crystal  symmetry  system  experimental value  functional  result
BiAs (bismuth arsenide)  C2/m, no. 12  -  -  DFT (PBEsol)  unit-cell parameter a 7.659 Å; unit cell dimension b 4.168 Å; c 7.273 Å; crystal density 8.659 g/cm3; average nearest-neighbour interatomic distance 2.702 Å; β (conventional cell) 110.3 °
TiMoTe4  P-6m2  V substituting for Ti, 25% V  -  rVV10  unit-cell parameter a 3.682 Å; c 13.87 Å; ⟨d⟩ from the doped site to its 6 NNs 2.757 Å; relative change in volume per atom -1.116 %
GeGa2Te4  -  2D form  -  DFT (PBEsol)  unit-cell parameter a 3.997 Å; height difference Δz between the highest and lowest atoms 10.07 Å
AgInS2 (silver indium sulfide)  Fdd2, no. 43  at a (110) biaxial strain of -1%  -  DFT (PBEsol)  unit-cell parameter a 8.122 Å; unit cell dimension b 8.294 Å; c 11.23 Å
Al2GaAs3  Imm2, no. 44  Te replacing As (next to 2 Al and 2 Ga), substitution level 1/15  -  DFT (PBEsol)  unit-cell parameter a 4.044 Å; unit cell dimension b 12.11 Å; c 5.689 Å; ⟨d⟩ from the doped site to its 4 NNs 2.699 Å; relative change in volume per atom 1.613 %
MoZrS3Te  P3m1, no. 156  -  -  PBE+D3(BJ)  unit-cell parameter a 3.321 Å; c 12.82 Å
Pt2SnSSe5  Cm, no. 8  -  -  PBE+D3(BJ)  unit-cell parameter a 19.53 Å; unit cell dimension b 3.765 Å; c 5.190 Å; crystal density 8.143 g/cm3; average nearest-neighbour interatomic distance 2.512 Å; β (conventional cell) 90.36 °
PtTe2  P-3m1  -  a = 4.01, c = 5.2 Å (CdI2 type (C6)), density = 10.16 g/cm³ (moncheite)  DFT (PBEsol)  unit-cell parameter a 4.038 Å; c 5.119 Å; crystal density 10.35 g/cm3; average nearest-neighbour interatomic distance 2.691 Å; shortest nearest-neighbor distance 2.691 Å
ordered Ge0.75Sn0.25  C2/m, no. 12  -  -  DFT (PBEsol)  unit-cell parameter a 15.46 Å; unit cell dimension b 4.158 Å; c 7.206 Å; crystal density 5.439 g/cm3; average nearest-neighbour interatomic distance 2.509 Å; β (conventional cell) 117.4 °
Sn6Cu5Au  P-3m1, no. 164  In replacing Sn (site 3 of 3), with 5.56% indium  -  DFT (PBE)  unit-cell parameter a 4.217 Å; c 15.61 Å; ⟨d⟩ from the doped site to its 6 NNs 2.803 Å; relative change in volume per atom -0.287 %
Sr2CoReO6  I4/m  Y substituting for Sr, 10% Y  -  DFT (PBE)  unit-cell parameter a 5.595 Å; c 7.944 Å; ⟨d⟩ from the doped site to its 12 NNs 2.735 Å; relative change in volume per atom -0.457 %
BiSnCuAu  P3m1, no. 156  Ga replacing Sn, substitution level 1/9  -  DFT (PBE)  unit-cell parameter a 4.427 Å; c 5.366 Å; ⟨d⟩ from the doped site to its 6 NNs 2.782 Å; relative change in volume per atom -0.763 %
Al2In4AsSb5  P3m1, no. 156  Ge replacing Sb (site 1 of 5), substitution level 1/15  -  DFT (PBE)  unit-cell parameter a 4.513 Å; c 22.25 Å; ⟨d⟩ from the doped site to its 4 NNs 2.584 Å; relative change in volume per atom -1.395 %
Ga2Th  P6/mmm, no. 191  at a (0001) biaxial strain of -0.75%  unstrained Ga2Th (P6/mmm): a = 4.249, c = 4.253 Å (diffraction)  DFT (PBEsol)  unit-cell parameter a 4.188 Å; c 4.222 Å
NbHfC2  P4/mmm, no. 123  Ti replacing Hf, substitution level 1/8  -  DFT (PBEsol)  unit-cell parameter a 3.187 Å; c 4.504 Å; ⟨d⟩ from the doped site to its 6 NNs 2.213 Å; relative change in volume per atom -1.135 %
In4Al2As3Sb3  P1  -  -  DFT (PBEsol)  unit-cell parameter a 4.371 Å; unit cell dimension b 7.540 Å; c 11.55 Å
In3Ga2As3Sb2  R3m  -  -  r2SCAN meta-GGA  unit-cell parameter a 4.329 Å; c 53.17 Å; crystal density 5.498 g/cm3; average nearest-neighbour interatomic distance 2.606 Å; shortest nearest-neighbor distance 2.460 Å
InGa2N3  Cmc21  Mg substituting for In, 1 in 4  -  DFT (PBEsol)  unit-cell parameter a 3.246 Å; unit cell dimension b 17.15 Å; c 5.349 Å; ⟨d⟩ from the doped site to its 4 NNs 2.084 Å; relative change in volume per atom -1.611 %
Al4Sr  I4/mmm, no. 139  Zn replacing Al (4-fold site), substitution level 1/20  -  DFT (PBEsol)  unit-cell parameter a 4.391 Å; c 11.21 Å; ⟨d⟩ from the doped site to its 4 NNs 2.609 Å; relative change in volume per atom -0.802 %
Mg2PBr  R3m, no. 160  Se replacing P, substitution level 1/7  -  DFT (PBE)  unit-cell parameter a 4.305 Å; c 21.43 Å; ⟨d⟩ from the doped site to its 4 NNs 2.615 Å; relative change in volume per atom 1.046 %
Sn2GeSi2  Imm2  -  -  r2SCAN meta-GGA  unit-cell parameter a 4.152 Å; unit cell dimension b 4.206 Å; c 29.91 Å
Al2In2PSb3  Pmm2, no. 25  Sn replacing In (next to 4 Sb), with 25% tin  -  DFT (PBEsol)  unit-cell parameter a 4.393 Å; unit cell dimension b 8.739 Å; c 6.174 Å; ⟨d⟩ from the doped site to its 4 NNs 2.847 Å; relative change in volume per atom 1.184 %
TiSi (titanium monosilicide)  Cmmm, no. 65  Zr replacing Ti, with 25% zirconium  -  DFT-LDA  unit-cell parameter a 3.648 Å; unit cell dimension b 4.227 Å; c 3.818 Å; ⟨d⟩ from the doped site to its 12 NNs 2.760 Å; relative change in volume per atom 6.545 %
Pt3TeSe5  P3m1, no. 156  P replacing Se (site 3 of 5), with 5% phosphorus  -  r²SCAN+D3(BJ)  unit-cell parameter a 3.783 Å; c 15.45 Å; ⟨d⟩ from the doped site to its 3 NNs 2.419 Å; relative change in volume per atom -0.741 %